Simulation summary

Co5Ni3 [I-4m2] / hybrid DFT (HSE06) / magnetic moment per atom 1.42 μ_B/atom
orthorhombic Al3As3BSb [Amm2], uniaxial strain ε = -1% along [001] / hybrid DFT (HSE06) / volume 21.7 Å³ per atom
hexagonal SiSrZn [P-6m2] / MACE-MPA-0 (machine-learned potential) / volume 24.3 Å³ per atom
orthorhombic CdMg6Rh8Zn [Cmmm] / MACE-MPA-0 (machine-learned potential) / modulus of rigidity (Hill average) 59.41 GPa / isotropic Young's modulus in the Voigt–Reuss–Hill (VRH) scheme 151.7 GPa / ν_VRH 0.276 / vL (polycrystal) 4.988 km/s / S-wave velocity of the polycrystalline material 2.773 km/s / ΘD (elastic) 369.5 K
rhombohedral Pb5S2SeTe2 [R-3m] / PET-MAD-S 1.6 (machine-learned potential) / modulus of rigidity (Hill average) 23.34 GPa / isotropic Young's modulus in the Voigt–Reuss–Hill (VRH) scheme 60.04 GPa / C11 76.59 GPa / C12 26.46 GPa / C13 37.61 GPa / C33 64.60 GPa
Li3Y3Pd2PtSi3 [Cc] / DFT-LDA (remark: doubtful: it includes the strain energy of another functional's geometry) / total-energy difference E − E(ordered Imm2) 0.021 meV/atom
monoclinic Ag3AsSSe3 [Cm] / PET-OMat-S (machine-learned potential) / bulk modulus B0 30 GPa
trigonal Pt2S3Se3Ti [P3m1] / r²SCAN+D3(BJ) / mass per unit volume 7.011 g cm⁻³ / average nearest-neighbor distance 2.457 Å / lattice parameter a 3.571 Å / lattice parameter c 16.54 Å / ⟨dNN⟩ (Ti site, 6-fold coordination) 2.554 Å
rhombohedral lithium aluminum selenide [R3m] / PBE0 / computed band gap Eg 2.39 eV; vs measured: LiAlSe2 (Pna21): band gap = 3.6 eV (powder, optical band gap)
orthorhombic HgS3Se2Zn4 [Imm2], (100) biaxial strain, ε = -1.2% / DFT (PBEsol) / E_strained − E_unstrained 2.548 meV/atom / mean in-plane stress σ∥ (positive = tensile) -1.466 GPa
trigonal NbS2Se2V [P-3m1], spin-paired calculation / rVV10 / volume 20.2 Å³ per atom
trigonal O6PPtTl [P312] / MACE-MPA-0 (machine-learned potential) / modulus of rigidity (Hill average) 50.83 GPa / isotropic Young's modulus in the Voigt–Reuss–Hill (VRH) scheme 132.2 GPa / C11 276.4 GPa / C12 127.6 GPa / C13 52.82 GPa / C33 112.2 GPa
VAu2 [Cmcm], -1.5% uniaxial strain along [100] / BEEF-vdW / magnetic moment per atom 0.00 μ_B/atom
trigonal AgB2Cl8Ni [P-3m1] / LDA+U (remark: doubtful: the average over energy may be far from the value at the Fermi level itself, and can even change the other way) / electronic density of states near the Fermi level (within about 0.4 eV) 0.239 states/eV per atom
orthorhombic Al2B3In3P8 [P222], +2% biaxial (010) strain at constant perpendicular cell length / hybrid DFT (HSE06) / computed direct gap Eg,dir 1.432 eV
tetragonal Au4Ca2GaGe3 [P-4m2], uniaxial strain ε = +1% along [001] / DFT (r2SCAN) / volume 20.4 Å³ per atom
orthorhombic Au2GeHgS4 [Pmn2_1] / CAM-B3LYP / computed direct gap Eg,dir 4.535 eV
trigonal cobalticyanic acid [P-31m] / PBEsol+DMFT / computed band gap Eg 4.26 eV
In3Al2P5 [R3m], -1% biaxial strain in the (11-20) plane / GFN1-xTB (tight binding) / E_strained − E_unstrained 1.802 meV/atom / mean in-plane stress σ∥ (positive = tensile) -1.218 GPa
cubic Co4RhTa [F-43m] / DFT (PBEsol) / computed band gap Eg 0.00 eV
CsCl-type BaO [Pm-3m] / PET-OMat-S (machine-learned potential) / volume 19.2 Å³ per atom
trigonal CGe3Si2 [P3m1], under an applied pressure of 4 GPa / DFT (PBEsol) / volume 17.4 Å³ per atom
tetragonal RhTa4 [I4/m] / vdW-DF2 / volume 18.2 Å³ per atom
rhombohedral H6MgSn [R-3] / DFT (r2SCAN) (remark: doubtful: two programs disagree under PBEsol) / ν_VRH 0.089
orthorhombic GaInPSb [P222_1], with the lattice vectors of InAlPSb / DFT (r2SCAN) / modulus of rigidity (Hill average) 33.01 GPa / isotropic Young's modulus in the Voigt–Reuss–Hill (VRH) scheme 83.28 GPa / ν_VRH 0.262 / vL (polycrystal) 4.461 km/s / S-wave velocity of the polycrystalline material 2.535 km/s / ΘD (elastic) 278.8 K
rhombohedral Ag3C6LiNa2 [R32] / BEEF-vdW / energy at which optical absorption first reaches 10 per micrometre 3.232 eV / R(589 nm) 12.21 % / refractive index at 589 nm 2.074 / extinction coefficient κ (λ = 589 nm) 0.000 / refractive index at 193 nm 1.549 / extinction coefficient κ (λ = 193 nm) 0.801
SbPOCl8 [Pnma] / r²SCAN+D3(BJ) (remark: without LO-TO splitting) / top zone-centre optical mode 1154 cm-1
Mn6GaGe [P4/mmm], +2% biaxial strain in the (100) plane / r²SCAN+rVV10 / volume 13.4 Å³ per atom
monoclinic OS2Sn6Te3 [C2/m] / PET-MAD-S 1.6 (machine-learned potential) / minimum optical phonon frequency ω_min at the Γ point (imaginary modes negative) -234.5 cm-1
Mn3Fe3PtCo [P4mm], -0.75% biaxial strain in the (001) plane / DFT (r2SCAN) / magnetic moment per atom 2.42 μ_B/atom
orthorhombic Nb11Ta [Cmmm] / PET-OMat-S (machine-learned potential) / minimum optical phonon frequency ω_min at the Γ point (imaginary modes negative) 87.30 cm-1
NiCuAl [Imma], at 6 GPa / DFT (r2SCAN) / computed band gap Eg 0.00 eV